Computed values

Compound & Symmetry & Method & Average volume per atom [Å^3/atom] & expt. \\
\hline
Pd & Fm-3m & PW91 & 15.2 & volume 14.75 Å³/atom (diffraction) \\
ordered MoSe$_{1.5}$Te$_{0.5}$ & Pmc2$_1$, #26 & PET-MAD-S 1.6+D3(BJ) (machine-learned potential) & 21.9 & - \\